DFT results

At the MACE-MPA-0 (machine-learned potential) level, a sheet of InGaSe2 (+4% biaxial strain in its plane) shows an elastic strain energy of 23.67 meV per atom and an avg. in-plane σ<sub>2D</sub> (tension > 0) of 2.506 N/m.
At the PET-OMat-S (machine-learned potential) level, ordered Al<sub>0.8</sub>In<sub>0.2</sub>N in No. 166 shows a minimum optical phonon frequency ω<sub>min</sub> at the Γ point (imaginary modes negative) of 114.0 cm-1.
According to r²SCAN+D3(BJ), CsCl-type caesium bromide in No. 221 has a formation energy from the elements of -2.2 eV atom⁻¹. In the lab, it shows a formation enthalpy of -395 kJ/mol (298 K).
According to DFT (PBE), wurtzite ZnS in P63mc (started as wurtzite) has an average volume per atom of 20 Å³/atom. When it is measured, the volume is 19.81 Å³/atom (diffraction).
At the DFT (PBE) level, Ta<sub>2</sub>WMoSi<sub>8</sub> in No. 35 shows a longest Si–X distance (X = first-shell neighbor) of 2.700 Å.
At the DFT-LDA level, a freestanding sheet of FeSe (ferrous selenide) (remark: doubtful) shows an electron work function of 4.6 eV.
At the rev-vdW-DF2 level, ordered GeS<sub>0.25</sub>Te<sub>0.75</sub> in No. 6 (+0.75% biaxial strain in the (001) plane) shows an elastic strain energy of 0.936 meV per atom and a mean biaxial stress (tension positive) of 0.753 GPa.
At the HSE06 hybrid DFT level, a freestanding sheet of ordered MoSe<sub>0.5</sub>Te<sub>1.5</sub> (+1% uniaxial strain along a shortest lattice vector) (remark: doubtful) shows a CBM depth below vacuum of 3.9 eV.
According to DFT (PBE), Sn2Ge5Pb in P3m1 has an average volume per atom of 30 Å³/atom.
According to GLLB-SC, PbSi<sub>9</sub> in No. 82 (+3.6% shear strain between [110] and [001]) has a calculated band gap E<sub>g</sub> of 0.6 eV.
At the r2SCAN meta-GGA level, BiSb (bismuth antimonide) in No. 123 (started as Pm) shows an average volume per atom of 32 Å³/atom.
According to DFT (PBEsol), InBNSb in P3m1 (+1.5% biaxial strain in the (11-20) plane) has a unit cell dimension a of 3.631 Å, a c lattice constant of 6.204 Å, a calculated density of 6.201 g/cm³, an average nearest-neighbor distance ⟨d<sub>NN</sub>⟩ of 1.900 Å, a shortest Sb nearest-neighbour distance of 2.309 Å and a longest Sb–X distance (X = first-shell neighbor) of 2.310 Å.
According to revTPSS, ordered Ga<sub>0.25</sub>Al<sub>0.75</sub>N in No. 215 has an average volume per atom of 11 Å³/atom.
At the SevenNet-l3i5 (machine-learned potential) level, TiHf<sub>2</sub>O<sub>6</sub> in No. 21 shows a formation energy from the elements of -3.2 eV atom⁻¹.
According to LDA (VWN), Bi<sub>2</sub>Te<sub>3</sub> (bismuth(III) telluride) in No. 166 (+1% biaxial strain in the (0001) plane, other dimensions held) has a calculated band gap E<sub>g</sub> of 0.2 eV. Measurements on unstrained Bi2Te3 (R-3m) find a band gap of 0.15 eV (0 K).
At the LDA (VWN) level, ordered Nb<sub>0.5</sub>Ta<sub>0.5</sub>C in No. 187 shows a density of states N(E) averaged over approximately E<sub>F</sub> ± 0.2 eV of 0.464 states/eV per atom and an average electron speed at the Fermi level of 5.846 10⁵ m/s.
According to RPBE+D3, willemite-II trisilicon tetranitride (remark: doubtful: it includes the strain energy of another functional's geometry) has a relative energy vs. the P63/m polymorph of 75.17 meV per atom.
According to DFT (PBEsol), Mg<sub>2</sub>CdZnSe<sub>4</sub> in No. 6 has a formation energy from the elements of -0.9 eV atom⁻¹.
At the r²SCAN+rVV10 level, ordered MoS<sub>0.5</sub>Se<sub>1.5</sub> in No. 156 shows an average volume per atom of 20 Å³/atom.
According to DFT (PBEsol), ordered Ga<sub>0.75</sub>Al<sub>0.25</sub>P in No. 156 has an average volume per atom of 20 Å³/atom.
According to r2SCAN meta-GGA, Sn<sub>2</sub>Ge<sub>3</sub>Pb<sub>3</sub> in No. 156 has an average volume per atom of 33 Å³/atom.
According to DFT (PBE), CaSnO<sub>3</sub> (calcium tin oxide) in No. 221 (on the lattice of CaTiO3) (remark: doubtful) has a reciprocal of the direction-averaged inverse hole effective mass of 0.964 m_0.
At the PET-OMat-S (machine-learned potential) level, Sb in Pm-3m (at 4 GPa) shows an average volume per atom of 28 Å³/atom. In experiments on Sb (Pm-3m) at ambient pressure, the volume is 31.55 Å³/atom (diffraction).
At the DFT (PBE) level, Sr<sub>2</sub>Fe<sub>2</sub>OS<sub>2</sub>F<sub>2</sub> in No. 139 shows an average volume per atom of 16 Å³/atom. Experimentally, Sr2Fe2OS2F2 (I4/mmm) has a volume of 16.32 Å³/atom (293 K, diffraction).